Calculated properties

1. NaHgBi (Pnma), (010) surface: r2SCAN+rVV10 work function 3.5 eV
2. WS2 (P-62c): r2SCAN+rVV10 volume 19 Å³/atom; vs experimental value: WS2 (R3m): volume = 17.74 Å³/atom (diffraction)
3. Li2Co2Rh2Ga5 (Pmmn): r2SCAN (remark: the magnetic order is undecided) largest atomic moment 2.23 μB, magnetisation 0.25 T, size of the spin polarisation at Fermi level 10 %, lead of parallel spins over the best other order 1 meV per magnetic atom
4. CaFe2O4 (R-3m): r2SCAN density 4.15 g/cm³, energy above competing phases 63 meV/atom, cohesive energy 5.35 eV/atom; vs experimental value: CaFe2O4 (Pnma): density = 4.68 g/cm³
5. Hf2B (I4/mcm): r2SCAN formation energy -0.3 eV/atom
6. BaGa2GeTe5 (P21): r2SCAN volume 35 Å³/atom
7. MoN2 (P-6m2), (10-13) surface: r2SCAN (remark: may be polar) surface energy 2.4 J/m2
8. HfN (P63/mmc): r2SCAN bulk modulus 276 GPa; vs experimental value: HfN (rock salt, Fm-3m): bulk modulus = 306 GPa